Calculated properties

compound; space group; system; measured; functional; volume [Å³ per atom]
SrTiN2; P4/nmm; -; -; r²SCAN; 14.6
Nb3B8; No. 69; -; -; PBE; 9.7
KHg2; I4/mmm; no spin; KHg2 (Imma): volume 30.55 Å³/atom (diffraction); r²SCAN; 31.1
PbW2O7; No. 139; -; -; r²SCAN; 12.8
LaLuSe3; Cmcm; -; -; r2SCANh; 26.8
ordered ZrBr1.5Cl0.5; No. 8; -; -; r2SCAN+rVV10; 25.0
FeCrRh2O6; No. 146; -; -; r2SCAN+U; 10.3
MgCuAs; No. 216; -; MgCuAs (P4/nmm): volume 16.31 Å³/atom (diffraction); r²SCAN; 16.9
BaTe2Cl; No. 63; -; -; optB86b-vdW; 32.2
KBrF4; I4/mcm; -; volume 17.63 Å³/atom (diffraction); r2SCAN+rVV10; 17.0
Ni6GaSn; No. 187; -; -; r2SCAN+rVV10; 11.7
Ti2Ge3O10; Cm; -; -; PBEsol; 9.8
LaPdSi; No. 109; -; -; r²SCAN; 22.4
BeGeN2; No. 33; -; -; r²SCAN; 9.4
CI6Cl3; Cm; -; -; r2SCAN+D4; 37.6
Sc3Fe2Si3; Cmcm; -; -; PBE; 15.8